DFT results

orthorhombic TiRu₂NbO₈ [Cmm2], point defect V_{Ru}⁰ (site 1 of 2), supercell size: 24 atoms, reference: pure elements / PET-OMat-S (machine-learned potential) / formation energy E_f 2.96 eV
M'-YTaO4 [P2/c] / r2SCAN (remark: doubtful: it includes the strain energy of another functional's geometry) / E_form -3.60 eV/atom; vs experiment: formation enthalpy -2067 kJ/mol (M' monoclinic, powder, 298 K, oxide melt solution calorimetry with literature oxide enthalpies)
tetragonal PtNiSi₂ [P4mm], (110) facet, film 6.9 angstroms in thickness / LDA / surface energy γ 1.04 J/m^2
hexagonal ordered In₀.₅Ga₀.₅S [P-6m2], point defect Ga_{In}⁰, supercell size: 32 atoms, reference: pure elements / PBE+D3(BJ) / formation energy E_f -0.30 eV
tetragonal CoNiAl₂ [P4/mmm], (110) facet, film 6.1 angstroms in thickness / PBE / D(E) averaged from about 0.2 eV below to about 0.2 eV above E_F 0.572 states/eV per atom / spin polarisation near the Fermi level 5.00 % / largest single-site spin moment (m_max) 0.305 μ_B
cubic AuLiZn₂ [Fm-3m], point defect Au_{Li}⁰, supercell size: 32 atoms, reference: pure elements / PBEsol / formation energy E_f 0.58 eV
trigonal ZrSnO₄ [P-3m1], point defect P_{O} (next to 3 Sn), substituted fraction x = 1/16 / PBE+D3(BJ) / energy of substitution 4.63 eV
monoclinic ordered WS₁.₅Se₀.₅ [Cm], two-dimensional structure, 1L / PBE+D3(BJ) / energy of cleavage 0.56 J/m^2
orthorhombic WZrTe₄ [Pmn2₁] / SevenNet-0 (machine-learned potential) (remark: doubtful: it includes the strain energy of another functional's geometry) / E_form -0.43 eV/atom
HfSiC2 [P63mc] / HSE06@PBE / calculated band gap E_g 1.87 eV
monoclinic PtSSe [P2₁/m], two-dimensional structure, 3-layer-thick film / LDA / energy of cleavage 0.47 J/m^2
trigonal ZnSnN₂ [P3m1], (11-20) facet, film 3.4 angstroms in thickness / PBEsol / calculated minimum direct band gap 1.056 eV
orthorhombic PbSnF₄ [C222₁] / PBEsol / lattice parameter along the a axis 7.172 angstrom / b-axis lattice constant 7.278 angstrom / lattice parameter c 8.067 angstrom
ZnHgSeTe [R3m], (11-20) surface, 4.3 Å film / PBEsol+D3 / calculated band gap E_g 1.93 eV
trigonal Mg₄H₂O₅ [P-3m1], two-dimensional structure, 2-layer-thick film / r2SCAN+rVV10 / E_vac − E_CBM 0.59 eV
wurtzite ZnS, (11-20) facet, film 3.8 angstroms in thickness / WC / E_vac − E_CBM 3.10 eV; vs experiment: ZnS (cubic, F-43m): electron affinity 3.9 eV (298 K)